Computed values

Hf2GaGe3 (R-3m); optB88-vdW; volume: 19.1 Å³/atom
Al4GaP3Se3 (Pmm2); rSCAN; volume: 22.5 Å³/atom
TaNbAsP (Pmm2), (001)-plane biaxial strain: -3%; SevenNet-l3i5 (machine-learned potential); volume: 16.6 Å³/atom
chalcopyrite BeSiN2, (110)-plane biaxial strain: +2%; r2SCAN; volume: 8.6 Å³/atom [experiment: unstrained BeSiN2 (Pna21): volume = 8.36 Å³/atom (diffraction)]
K3Au2Br (P4/mmm); MACE-MPA-0 (machine-learned potential); volume: 32.3 Å³/atom
Na2AgF3 (Immm); r²SCAN+SOC; volume: 13.2 Å³/atom
Sr4Sb2O (I4mm); rev-vdW-DF2; volume: 30.3 Å³/atom
Ga3AlNAs3 (P3m1); HSE06; volume: 19.9 Å³/atom
HfAuAl (P63/mmc); HSE06; volume: 17.9 Å³/atom
Cu2STe (P-4m2), (100)-plane biaxial strain: +2.4%; LDA; volume: 20.0 Å³/atom
Ag3PdNi (P2/m), at 8 gigapascals; HSE06 (remark: doubtful); volume: 15.1 Å³/atom
HfTiSi (P4/nmm), +2.4% strain applied along the [110] axis; r²SCAN+SOC; volume: 17.3 Å³/atom